Q: What does r²SCAN give for chalcopyrite copper gallium telluride?
A: The m*e along the lightest axis is 0.09 m_e, the largest principal value of the conduction-band effective mass tensor is 0.09 m_e, the CB to CB+1 separation ΔE at the CBM k-point is 0.81 eV, the closest approach in energy of the next band to the lowest conduction band in the vicinity of the CBM is 0.70 eV, the energy separation between the CBM and the opposite-spin conduction band edge is 0.00 eV and the lowest hole effective mass in any crystal direction is 0.44 m_e.
Experiment gives CuGaTe2 (I-42d) a hole mass of 0.65 m_e (powder, doped, 300 K, density-of-states mass from measured Seebeck and Hall data).

Q: What does r²SCAN give for MgCdO2 (R-3m)?
A: The m*e along the lightest axis is 0.24 m_e, the largest principal value of the conduction-band effective mass tensor is 0.27 m_e, the CB to CB+1 separation ΔE at the CBM k-point is 4.78 eV, the closest approach in energy of the next band to the lowest conduction band in the vicinity of the CBM is 4.69 eV, the energy separation between the CBM and the opposite-spin conduction band edge is 0.00 eV and the lowest hole effective mass in any crystal direction is 0.78 m_e.

Task: estimate the r²SCAN result for In₆Se₇ (P2₁/m).
Answer: m*e along the lightest axis 0.27 m_e, largest principal value of the conduction-band effective mass tensor 0.62 m_e, CB to CB+1 separation ΔE at the CBM k-point 0.33 eV, closest approach in energy of the next band to the lowest conduction band in the vicinity of the CBM 0.29 eV, energy separation between the CBM and the opposite-spin conduction band edge 0.00 eV and lowest hole effective mass in any crystal direction 0.29 m_e